First-principles data

Task: estimate the DFT-r2SCAN result for kagome FeGe (-1.2% uniaxial strain along [1-100]).
Answer: theoretical band gap 0.0 eV
Experimentally, unstrained FeGe (hexagonal kagome (CoSn type), P6/mmm) has a band gap of 0 eV (metallic, no gap).

Task: estimate the r2SCAN0 result for the lithium scandium selenide LiScSe₂ (space group P3̄m1).
Answer: theoretical band gap 2.9 eV

Task: estimate the DFT-HSE06 result for ordered PdTe₁.₇₅Se₀.₂₅ (space group P3m1).
Answer: theoretical band gap 0.0 eV

Task: estimate the DFT-HSE06 result for Al₂In₂NSb₃ (space group P4̄m2).
Answer: theoretical band gap 0.0 eV

Q: What does DFT-HSE06 give for 2H-MoTe₂ (+3.6% shear strain between [11-20] and [0001])?
A: The theoretical band gap is 1.2 eV.
Experimentally, unstrained MoTe2 (P63/mmc) has a band gap of 1.0 eV (indirect, bulk).

Q: What does r2SCANh give for ordered Cd₀.₅Hg₀.₅S (space group P3m1) (4 + 4 superlattice)?
A: The theoretical band gap is 0.9 eV.

Q: What does DFT-HSE06 give for monoclinic WO3 (space group P21/c) (remark: doubtful)?
A: The theoretical band gap is 2.9 eV.
In experiments on it, the band gap is 2.8 eV (monoclinic).

Task: estimate the DFT-r2SCAN result for the sodium erbium oxide NaErO₂ (space group I4₁/amd).
Answer: theoretical band gap 2.1 eV

Q: What does QSGW give for hawleyite (CdS)?
A: The theoretical band gap is 2.6 eV.
Experiment gives it a band gap of 2.42 eV (sphalerite, 298 K).

Q: What does PBEsol+DMFT give for the vanadium tin sulfide VSn₂S₆ (space group R3̄) (on the lattice of ZrSn2S6)?
A: The theoretical band gap is 0.0 eV.

Q: What does DFT-HSE06 give for ordered Sc₀.₅In₀.₂₅Al₀.₂₅N (space group C2/m) (-2.4% uniaxial strain along [100], other dimensions held)?
A: The theoretical band gap is 2.7 eV.

Q: What does HSE06+D3(BJ) give for ordered GaSe₀.₇₅S₀.₂₅ (space group P6₃mc) (-2.4% biaxial strain in the (0001) plane)?
A: The theoretical band gap is 2.0 eV.